Calculated properties

crystal, space group, method, remark, result, expt.
ordered H2Mg0.5Zn0.5O2, C2/m, PBE+D3(BJ), -, theoretical density 3.249 g/cc; mean NN distance 1.197 Å; a 10.69 Å; b-axis lattice constant 3.185 Å; length of lattice vector c 5.520 Å; β (conventional cell) 120.9 degrees, -
Cu3TaSe2S2, Cmm2, GGA-PBEsol, -, theoretical density 5.922 g/cc; mean NN distance 2.341 Å; a 7.655 Å; b-axis lattice constant 7.912 Å; length of lattice vector c 5.497 Å; S–neighbour distance averaged over the 4 closest atoms 2.310 Å, -
ordered Hf0.25Zr0.25Ti0.5O2, P2, GGA-PBEsol, -, theoretical density 5.373 g/cc; mean NN distance 1.949 Å; a 5.477 Å; b-axis lattice constant 5.492 Å; length of lattice vector c 5.745 Å; β (conventional cell) 118.1 degrees, -
ordered SnGe0.5Si3.5C, Cm, GGA-PBE, -, theoretical density 3.800 g/cc; mean NN distance 2.145 Å; a 12.70 Å; b-axis lattice constant 3.743 Å; length of lattice vector c 10.80 Å; β (conventional cell) 115.4 degrees, -
GaAlIn2O6, Pm, GGA-PBEsol, -, theoretical density 6.125 g/cc; mean NN distance 1.960 Å; a 5.826 Å; b-axis lattice constant 3.227 Å; length of lattice vector c 6.382 Å; β (conventional cell) 107.4 degrees, -
LaAsI6, R3, PBE+D3(BJ), -, theoretical density 4.945 g/cc; mean NN distance 2.916 Å; a 7.505 Å; length of lattice vector c 20.14 Å; La–neighbour distance averaged over the 6 closest atoms 3.155 Å; As–neighbour distance averaged over the 6 closest atoms 2.884 Å, -
Pb3ZrHf2O9, Cm, GGA-PBEsol, -, theoretical density 9.374 g/cc; mean NN distance 2.106 Å; b-axis lattice constant 5.844 Å; length of lattice vector c 7.170 Å; β (conventional cell) 90.55 degrees; Hf–neighbour distance averaged over the 6 closest atoms 2.086 Å, -
ordered In0.5Al0.25Ga0.25Sb, I-4, GGA-PBEsol, -, theoretical density 5.340 g/cc; mean NN distance 2.698 Å; a 6.332 Å; length of lattice vector c 12.62 Å; Ga–neighbour distance averaged over the 4 closest atoms 2.655 Å; Al–neighbour distance averaged over the 4 closest atoms 2.672 Å, -
YScAl2O6, R32, GGA-PBE, -, theoretical density 4.691 g/cc; mean NN distance 1.949 Å; a 5.237 Å; length of lattice vector c 12.69 Å; Y–neighbour distance averaged over the 3 closest atoms 2.198 Å; Sc–neighbour distance averaged over the 3 closest atoms 2.084 Å, -
ilmenite MnCoO3, -, GGA-PBE, not the ground state, theoretical density 5.501 g/cc; mean NN distance 1.932 Å; a 4.932 Å; length of lattice vector c 13.92 Å; Co–neighbour distance averaged over the 6 closest atoms 2.076 Å, "a = 4.933, c = 13.71 Å (ilmenite, 298 K)"
Hf4Ni4Si3Ge, P-43m, GGA-PBE, -, theoretical density 9.399 g/cc; mean NN distance 2.503 Å; a 5.802 Å; Si–neighbour distance averaged over the 4 closest atoms 2.503 Å; Ge–neighbour distance averaged over the 4 closest atoms 2.540 Å, -
TiNbCN, I-4m2, GGA-PBEsol, -, theoretical density 6.762 g/cc; mean NN distance 2.137 Å; a 4.340 Å; length of lattice vector c 8.698 Å; N–neighbour distance averaged over the 6 closest atoms 2.188 Å; C–neighbour distance averaged over the 6 closest atoms 2.156 Å, -
TiGeO4, Pnc2, GGA-PBEsol, -, theoretical density 5.257 g/cc; mean NN distance 1.869 Å; a 4.844 Å; b-axis lattice constant 4.478 Å; length of lattice vector c 5.373 Å; Ge–neighbour distance averaged over the 6 closest atoms 1.910 Å, -
YGaO3, R3c, GGA-PBEsol, -, theoretical density 6.109 g/cc; mean NN distance 2.002 Å; a 5.399 Å; length of lattice vector c 13.35 Å; Y–neighbour distance averaged over the 6 closest atoms 2.304 Å; Ga–neighbour distance averaged over the 6 closest atoms 1.993 Å, -
Sn4S6TeSe, Pm, PBE+D3(BJ), -, theoretical density 4.974 g/cc; mean NN distance 2.603 Å; a 8.746 Å; b-axis lattice constant 3.760 Å; length of lattice vector c 8.895 Å; β (conventional cell) 94.32 degrees, -
ordered Hf0.5Zr0.5, P-3m1, GGA-PBEsol, -, theoretical density 10.29 g/cc; mean NN distance 2.931 Å; a 4.945 Å; length of lattice vector c 6.167 Å; Zr–neighbour distance averaged over the 11 closest atoms 3.145 Å; Hf–neighbour distance averaged over the 11 closest atoms 3.144 Å, -
Fe3NiSi2, Amm2, GGA-PBEsol, -, theoretical density 7.367 g/cc; mean NN distance 2.352 Å; a 3.886 Å; b-axis lattice constant 3.886 Å; length of lattice vector c 8.430 Å; Fe–neighbour distance averaged over the 14 closest atoms 2.563 Å, -
Ca3AsPO8, R3m, r²SCAN, -, theoretical density 3.752 g/cc; mean NN distance 1.772 Å; a 5.375 Å; length of lattice vector c 18.79 Å; P–neighbour distance averaged over the 4 closest atoms 1.546 Å; As–neighbour distance averaged over the 4 closest atoms 1.684 Å, -
alpha-quartz GeO2, P3221, GGA-PBEsol, -, theoretical density 4.252 g/cc; mean NN distance 1.752 Å; a 4.987 Å; length of lattice vector c 5.691 Å; Ge–neighbour distance averaged over the 4 closest atoms 1.755 Å, "density = 4.2797 g/cm³ (quartz form, X-ray), a = 4.987, c = 5.652 Å (alpha-quartz type, 300 K, diffraction)"
LuPtIn, P-62m, r²SCAN, -, theoretical density 12.88 g/cc; mean NN distance 2.842 Å; a 7.574 Å; length of lattice vector c 3.775 Å; In–neighbour distance averaged over the 4 closest atoms 2.787 Å, -
ordered AgInTe0.5Se1.5, Fmm2, GGA-PBEsol, -, theoretical density 5.878 g/cc; mean NN distance 2.622 Å; a 8.488 Å; b-axis lattice constant 8.652 Å; length of lattice vector c 12.46 Å; Te–neighbour distance averaged over the 4 closest atoms 2.762 Å, -
ordered K0.75Rb0.25CdCl3, Im-3m, GGA-PBE, -, theoretical density 3.095 g/cc; mean NN distance 2.840 Å; a 10.50 Å; Rb–neighbour distance averaged over the 12 closest atoms 3.728 Å; K–neighbour distance averaged over the 12 closest atoms 3.705 Å, -
AlFeCoNi, I4/mmm, GGA-PBEsol, -, theoretical density 7.402 g/cc; mean NN distance 2.441 Å; a 4.046 Å; length of lattice vector c 10.99 Å; Fe–neighbour distance averaged over the 14 closest atoms 2.608 Å; Al–neighbour distance averaged over the 14 closest atoms 2.607 Å, -
ordered BeCd2Zn0.5Hg0.5Se4, Cm, GGA-PBE, -, theoretical density 5.524 g/cc; mean NN distance 2.443 Å; a 13.75 Å; b-axis lattice constant 8.275 Å; length of lattice vector c 9.965 Å; β (conventional cell) 133.6 degrees, -
ordered AgBr0.75Cl0.25, P-43m, r²SCAN, -, theoretical density 4.971 g/cc; mean NN distance 2.638 Å; a 6.180 Å; Br–neighbour distance averaged over the 4 closest atoms 2.702 Å; Cl–neighbour distance averaged over the 4 closest atoms 2.600 Å, -
InGa2AlP3As, Cm, GGA-PBE, -, theoretical density 4.082 g/cc; mean NN distance 2.424 Å; a 26.34 Å; b-axis lattice constant 4.006 Å; length of lattice vector c 6.954 Å; β (conventional cell) 95.14 degrees, -
V6Bi3Sb, R3m, r²SCAN, -, theoretical density 9.370 g/cc; mean NN distance 2.684 Å; a 5.632 Å; length of lattice vector c 20.41 Å; Sb–neighbour distance averaged over the 6 closest atoms 2.808 Å; Bi–neighbour distance averaged over the 6 closest atoms 2.827 Å, -
Ga3AlIn2N6, P31m, GGA-PBEsol, -, theoretical density 6.101 g/cc; mean NN distance 1.950 Å; a 5.692 Å; length of lattice vector c 5.333 Å; Al–neighbour distance averaged over the 4 closest atoms 1.877 Å; In–neighbour distance averaged over the 4 closest atoms 2.127 Å, -
Nb6BiSb, Pm-3, GGA-PBE, -, theoretical density 9.718 g/cc; mean NN distance 2.721 Å; a 5.334 Å; Sb–neighbour distance averaged over the 12 closest atoms 2.975 Å; Bi–neighbour distance averaged over the 12 closest atoms 2.989 Å, -
D022 niobium trialuminide, I4/mmm, GGA-PBE, -, theoretical density 4.513 g/cc; mean NN distance 2.723 Å; Al–neighbour distance averaged over the 12 closest atoms 2.835 Å, "NbAl3 (DO22, I4/mmm): density = 4.5 g/cm³ (approximate)"
Cu2ZnSnSTeSe2, P1, GGA-PBEsol, -, theoretical density 5.664 g/cc; mean NN distance 2.365 Å; a 5.691 Å; b-axis lattice constant 5.698 Å; length of lattice vector c 6.943 Å; Se–neighbour distance averaged over the 4 closest atoms 2.470 Å, -
Sn3PbO4, I4mm, PBE+D3(BJ), -, theoretical density 7.149 g/cc; mean NN distance 2.247 Å; a 5.488 Å; length of lattice vector c 9.676 Å; Pb–neighbour distance averaged over the 4 closest atoms 2.375 Å; Sn–neighbour distance averaged over the 4 closest atoms 2.229 Å, -